monoclinic K2TeI6: theory against experiment

Band gap: calculated: PBE 1.77 eV | measured: 1.38 eV (optical gap, optical)